At the r2SCAN+D3(BJ) level, Zr3S3Se2Te in Cm (ε_biax = +1.5% in the (001) plane) shows a unit-cell edge length a of 19.79 Å, a lattice parameter b of 3.818 Å, a c of 6.204 Å, a mass density of 4.649 g/cm³, an average nearest-neighbor distance ⟨dNN⟩ of 2.624 Å and a shortest Se nearest-neighbour distance of 2.671 Å. At the DFT-r2SCAN level, NbCuNi6 intermetallic in Cmmm (ε_biax = -3% in the (001) plane) shows a cell volume per atom of 11 Å³ per atom. According to DFT-PBEsol, KCsC8N6 in Cm has a mean high-frequency relative permittivity of 2.303 and an isotropically averaged refractive index n(λ → ∞) of 1.518. According to DFT-HSE06, Al2Ag2Se3S in C2 (remark: doubtful: it includes the strain energy of another functional's geometry) has an alloy formation enthalpy from the I-42d parent compounds AgAlSe2 and AgAlS2 of 3.934 meV atom⁻¹. According to DFT-HSE06, Ta3W2Co in P4/mmm has an E_f of 0.0 eV atom⁻¹. At the DFT-PBEsol level, La2InSn intermetallic in P4/mmm (remark: without LO-TO splitting) shows a top zone-centre optical mode of 132 cm^-1. According to DFT-HSE06, Mn3Pb in P63/mmc (remark: doubtful) has a cell volume per atom of 20 Å³ per atom. At the DFT-PBEsol level, Pd in Fm-3m (+0.8% uniaxial strain along [111]) shows an electronic DOS in a window of about ±0.2 eV centered on the Fermi energy of 2.202 states/eV per atom, an average band velocity magnitude at EF of 2.970 10⁵ m/s, a direction-averaged Drude plasma frequency of 7.494 eV, an in-plane Drude plasma frequency of 7.560 eV, a Drude plasma energy ħω_p along the c axis of 7.361 eV and a ρ × λ (directional average) of 4.045 10⁻¹⁶ Ω m². Experimentally, unstrained Pd (Fm-3m) has a plasma energy of 5.67 eV (from infrared Drude fit, optical), a plasma energy of 6.5 eV (crystalline, Drude fit) and a plasma energy of 5.5 eV. At the DFT-HSE06 level, Ba2SrMg2As4 (barium strontium magnesium arsenide) in C2/m shows an E_f of -1.2 eV atom⁻¹. At the r2SCAN+rVV10 level, CsBaBr3 (cesium barium bromide) in R-3c shows a mh* (harmonic average over directions) of 1.319 m₀. According to DFT-HSE06, ordered Si0.5Sn0.5 in P63mc (ε_biax = -1% in the (0001) plane) has an out-of-plane strain ε⊥ for the (0001) orientation of 0.410 %. According to DFT-r2SCAN, LiPbBr3 in P21/m has a mh* (harmonic average over directions) of 2.114 m₀ and a maximum zone-centre phonon frequency ω_max of the modelled cell of 338.1 cm^-1. According to DFT-r2SCAN, Ga2Sb4N3As3 in Pmm2 has an electronic DOS in a window of about ±0.4 eV centered on the Fermi energy of 0.237 states/eV per atom. At the optB88-vdW level, MnSiO3 in R-3 shows a net magnetization of 0.0 Bohr magnetons per atom. At the DFT-HSE06 level, HgCd2SeTe2 in Cm shows a calculated Eg of 0.8 eV. At the DFT-r2SCAN level, ordered In0.5Ga0.5Sb in I-42d shows a cell volume per atom of 32 Å³ per atom. At the DFT-r2SCAN level, MgMnO3 (magnesium manganese oxide) in R-3 (remark: not the ground state) shows a cell volume per atom of 10 Å³ per atom. At the DFT-r2SCAN level, AlIn2AsSb2 in I-4m2 (ε_biax = +1.5% in the (001) plane) shows a unit-cell edge length a of 4.509 Å, a c of 18.55 Å, a mass density of 5.065 g/cm³, an average nearest-neighbor distance ⟨dNN⟩ of 2.693 Å, a shortest As nearest-neighbour distance of 2.688 Å and a distance from As to its farthest first-shell neighbor of 2.688 Å. According to DFT-r2SCAN, La3AgN3 (lanthanum silver nitride) in P4/mmm has a ρph(300 K) in the ab plane of 30.76 μΩ cm, a phonon resistivity ρph parallel to c at room temperature of 65.29 μΩ cm, a λe-ph of 0.256 and an electron mean free path λ (300 K) of 7.511 nm. At the DFT-PBEsol level, Na2SICl3Br2 in Fmm2 shows a conduction-band effective mass of 0.36 m₀. At the DFT (LDA) level, CsCaScF6 (cesium calcium scandium fluoride) in P-6 shows a mean high-frequency relative permittivity of 2.783, an isotropically averaged refractive index n(λ → ∞) of 1.668, a refractive index difference ne − no of 0.073 and a lowest zone-center optical phonon frequency (negative if imaginary) of 80.58 cm^-1. At the DFT-r2SCAN level, KSbS2 in C2/c (+1.5% uniaxial strain along [010]) (remark: without LO-TO splitting) shows a top zone-centre optical mode of 336 cm^-1. According to DFT-r2SCAN, MgSb2 in Pna21 has a lowest zone-center optical phonon frequency (negative if imaginary) of 28.00 cm^-1, a mean high-frequency relative permittivity of 9.004 and an isotropically averaged refractive index n(λ → ∞) of 3.001. According to AM05, LaCu2InO4 in P-3m1 (+3% biaxial strain in the (0001) plane) (remark: doubtful: the gap is so narrow that the bands may be crossed or inverted) has a calculated smallest direct gap of 0.309 eV. According to PBEsol+DMFT, CuSeO3 in P-1 (under an applied pressure of 4 GPa) (remark: not the ground state) has a largest persistent d-electron local moment in the paramagnet of 0.884 μB and a largest instantaneous d-shell magnetic moment of 0.953 μB. At the mBEEF level, InTiZnGa intermetallic in Pmmm shows an electronic DOS in a window of about ±0.2 eV centered on the Fermi energy of 0.298 states/eV per atom and an average band velocity magnitude at EF of 6.601 10⁵ m/s. At the DFT-r2SCAN level, VSi5C6 in P3m1 shows an electronic DOS in a window of about ±0.4 eV centered on the Fermi energy of 0.129 states/eV per atom, a spin polarization around the Fermi energy of 59.87 % and a maximum local spin moment of 0.782 μB. At the SevenNet-l3i5 (machine-learned potential) level, Sr2TiRuO6 (strontium titanium ruthenium oxide) in I4/m (under an applied pressure of 5 GPa) shows a cell volume per atom of 12 Å³ per atom. At the PET-OMat-S (machine-learned potential) level, Zr2RuZn2 intermetallic in I4/mmm (remark: without LO-TO splitting) shows a top zone-centre optical mode of 230 cm^-1. According to DFT (LDA), Ta4NiCo in I422 (+1.5% uniaxial strain along [001], other dimensions held) has an electronic DOS in a window of about ±0.2 eV centered on the Fermi energy of 0.944 states/eV per atom, a strain energy of 4.137 meV atom⁻¹ and a stress along the uniaxial loading direction (positive for tension) of 6.004 GPa. According to DFT-PBEsol, TaTi2Al4 intermetallic in I4/mmm has a ρ(300 K) of 37 μΩ cm. At the DFT-PBEsol level, Sr2InTaO6 (strontium indium tantalum oxide) in Fm-3m shows a cell volume per atom of 14 Å³ per atom. Experimentally, Sr2InTaO6 (Fm-3m) has a volume of 13.84 Å³/atom (diffraction).